Computed values

DFT-PBE gives beta-LiGaO2 (-0.5% biaxial strain in the (010) plane) a length of lattice vector a of 5.436 Å, a lattice parameter b of 6.464 Å, a length of lattice vector c of 5.060 Å, a density ρ of 4.059 g/cc, a ⟨d_NN⟩ of 1.899 Å and a shortest bond length from Li to its first coordination sphere of 1.986 Å. Experimentally, LiGaO2 (Pna21) has a = 5.395, b = 6.367, c = 5.005 Å (diffraction, on the paper's own axes). Experimentally, unstrained LiGaO2 (orthorhombic, point group mm2, Pna21) has a density of 4.187 g/cm³ (single crystal).

DFT-PBE gives ordered YSc0.5Al0.25In0.25N2 in Pm, #6 a length of lattice vector a of 5.779 Å, a lattice parameter b of 3.344 Å, a length of lattice vector c of 10.90 Å, a density ρ of 5.606 g/cc, a ⟨d_NN⟩ of 2.289 Å and a conventional-cell β of 100.5 °.

DFT-PBE gives ordered Sn0.75Ge0.25O2 in C2/m, #12 (-1.5% uniaxial strain along [100]) a length of lattice vector a of 9.297 Å, a lattice parameter b of 6.341 Å, a length of lattice vector c of 4.805 Å, a density ρ of 6.527 g/cc, a ⟨d_NN⟩ of 1.988 Å and a shortest bond length from Sn to its first coordination sphere of 2.048 Å.

DFT-PBE gives ordered Sn0.5Ge0.25Si0.25 in Cm, #8 a length of lattice vector a of 22.41 Å, a lattice parameter b of 4.324 Å, a length of lattice vector c of 7.111 Å, a density ρ of 4.888 g/cc, a ⟨d_NN⟩ of 2.553 Å and a conventional-cell β of 90.01 °.

DFT-r2SCAN gives Hf3Zr2TiN6 in C2/m, #12 a length of lattice vector a of 10.06 Å, a lattice parameter b of 4.495 Å, a length of lattice vector c of 6.395 Å, a density ρ of 10.28 g/cc, a ⟨d_NN⟩ of 2.218 Å and a conventional-cell β of 108.4 °.

DFT-PBEsol predicts that ordered W1.5Mo0.5Ru in Amm2, #38 (at 4 GPa) has a length of lattice vector a of 3.850 Å, a lattice parameter b of 3.857 Å, a length of lattice vector c of 11.95 Å, a density ρ of 15.89 g/cc, a ⟨d_NN⟩ of 2.681 Å and a shortest bond length from Ru to its first coordination sphere of 2.681 Å.

DFT-PBE gives ordered Nb0.5Ta0.5P in P-6m2, #187 a length of lattice vector a of 3.325 Å, a length of lattice vector c of 6.677 Å, a density ρ of 8.721 g/cc, a ⟨d_NN⟩ of 2.544 Å, a shortest bond length from Ta to its first coordination sphere of 2.544 Å and a distance from tantalum to the furthest atom in its first coordination sphere of 2.544 Å.

DFT-PBEsol gives BaSrTi2O6 in R3m a length of lattice vector a of 5.568 Å, a length of lattice vector c of 13.67 Å, a density ρ of 5.654 g/cc and a ⟨d_NN⟩ of 2.057 Å.

rev-vdW-DF2 gives PbGe in R-3m, #166 a length of lattice vector a of 3.475 Å, a length of lattice vector c of 31.61 Å, a density ρ of 8.435 g/cc and a ⟨d_NN⟩ of 2.732 Å.

PBE+U gives BaYFe4O7 in P1, #1 a length of lattice vector a of 6.314 Å, a lattice parameter b of 6.369 Å and a length of lattice vector c of 6.409 Å.

DFT-PBEsol gives PbTiO2S in Pmm2, #25 (at 9 GPa) a length of lattice vector a of 3.826 Å, a lattice parameter b of 4.720 Å, a length of lattice vector c of 3.963 Å, a density ρ of 7.404 g/cc, a ⟨d_NN⟩ of 2.118 Å and a shortest bond length from Ti to its first coordination sphere of 1.789 Å.

DFT-r2SCAN gives Pb3Zr2O7 in I4/mmm (at 3 GPa) a length of lattice vector a of 4.129 Å, a length of lattice vector c of 20.91 Å, a density ρ of 8.534 g/cc, a ⟨d_NN⟩ of 2.183 Å, a shortest bond length from Zr to its first coordination sphere of 2.065 Å and a distance from zirconium to the furthest atom in its first coordination sphere of 2.115 Å.